Computed values

HfMn$_{6}$Sn$_{6}$ (space group #191), NSP calculation
functional: DFT (LDA)
remark: doubtful: it includes the strain energy of another functional's geometry
energy relative to the FM-initialized state: 234.3 meV per Mn atom

ordered W$_{0.5}$Mo$_{0.5}$Se$_{2}$ (space group #12), -4.5% uniaxial strain parallel to [010]
functional: PBE+D3(BJ)
V/N: 19.2 Å3/atom

Nb$_{2}$O$_{8}$ScY (space group #3), +0.75% isotropic strain within the (001) plane
functional: DFT (PBEsol)
longest Y–X distance (X = first-shell neighbor): 2.580 Å
(001) out-of-plane strain: -0.359 %

BaSrTi2O6 (space group P4/mmm), +2% uniaxial strain along [110]
functional: MACE-MPA-0 (machine-learned potential)
energy difference ΔE with respect to the unstrained lattice: 3.408 meV atom⁻¹
uniaxial stress σ (positive in tension): 4.200 GPa

Cd$_{2}$Pb$_{2}$SSe$_{2}$Te (space group #123)
functional: PET-MAD-S 1.6 (machine-learned potential)
formation energy: -0.54 eV/atom

gallium(III) antimonide, two-dimensional structure
functional: DFT (PBEsol)
work function Φ: 4.28 eV

InN$_{3}$Sc$_{2}$ (space group #164)
functional: DFT (PBEsol)
lowest Γ-point phonon frequency excluding acoustic modes (imaginary reported as negative): 78.55 cm^-1
direction-averaged optical dielectric constant: 9.697
direction-averaged n(0): 3.114

FeLaSi (space group #129), -4.5% axial strain along [001] at fixed cross-section
functional: DFT (r2SCAN)
remark: without LO-TO splitting
highest phonon wavenumber at q = 0 (without LO–TO splitting): 384 cm^-1

2H-zinc(II) sulfide, -3.6% axial strain along [11$\bar{2}$0] at fixed cross-section
functional: PET-OMAD-S (machine-learned potential)
energy difference ΔE with respect to the unstrained lattice: 10.27 meV atom⁻¹
uniaxial stress σ (positive in tension): -4.819 GPa

La2ScFeO6 (space group R-3)
functional: DFT (PBEsol)
maximum site-projected spin moment: 0.919 Bohr magnetons

Ge$_{2}$HfN$_{8}$Si$_{3}$ (space group #5), -1% isotropic strain within the (001) plane
functional: rSCAN
CBM effective mass: 0.46 m₀

Au$_{3}$Fe$_{3}$O$_{8}$ (space group #155)
functional: DFT (PBEsol)
magnetization M: 0.57 μB per atom

umangite (Cu$_{3}$Se$_{2}$)
functional: DFT (PBE)
N(E) within ~0.2 eV of E$_{F}$: 0.832 states/eV per atom

Ga3P2As (space group P3m1)
functional: DFT (PBE)
computed minimum vertical band gap: 1.253 eV

Hf$_{2}$N$_{5}$Ti$_{2}$V (space group #139)
functional: MACE-MPA-0 (machine-learned potential)
bulk elastic modulus: 245 GPa

CCrNbSi (space group #160)
functional: PET-OMat-S (machine-learned potential)
lowest Γ-point phonon frequency excluding acoustic modes (imaginary reported as negative): 119.6 cm^-1

W2TeO9 (space group Cmmm)
functional: DFT (r2SCAN)
remark: doubtful: it includes the strain energy of another functional's geometry
formation energy: -1.80 eV/atom

palladium diselenide (space group #205), -1.5% isotropic strain within the (110) plane
functional: TPSS
N(E) within ~0.4 eV of E$_{F}$: 0.575 states/eV per atom

alpha-nickel sulphide (space group #194), +2% uniaxial strain parallel to [1$\bar{1}$00]
functional: DFT (r2SCAN)
V/N: 13.2 Å3/atom
observed: unstrained NiS (P63/mmc): volume = 13.60 Å³/atom (diffraction)

BrFTl$_{2}$ (space group #123)
functional: DFT (LDA)
m$_{h}$* (harmonic average over directions): 0.241 m₀
G$_{VRH}$: 9.43 GPa
VRH Young's modulus: 25.99 GPa
elastic stiffness coefficient c$_{11}$: 49.32 GPa
elastic stiffness coefficient c$_{12}$: 42.44 GPa

InAl5N6 (space group P3m1), at 10 GPa
functional: HSE06@PBE
computed minimum vertical band gap: 2.738 eV

Bi$_{3}$SbTe$_{6}$, two-dimensional structure
functional: hybrid DFT (HSE06)
ionisation energy: 5.57 eV

AlInO$_{3}$ (space group #8)
functional: MACE-MPA-0 (machine-learned potential)
lowest Γ-point phonon frequency excluding acoustic modes (imaginary reported as negative): 75.18 cm^-1

thortveitite-type indium digermanate (space group #12), -1.5% uniaxial strain parallel to [001]
functional: DFT (PBEsol)
longest Ge–X distance (X = first-shell neighbor): 1.764 Å
average Poisson strain: 0.539 %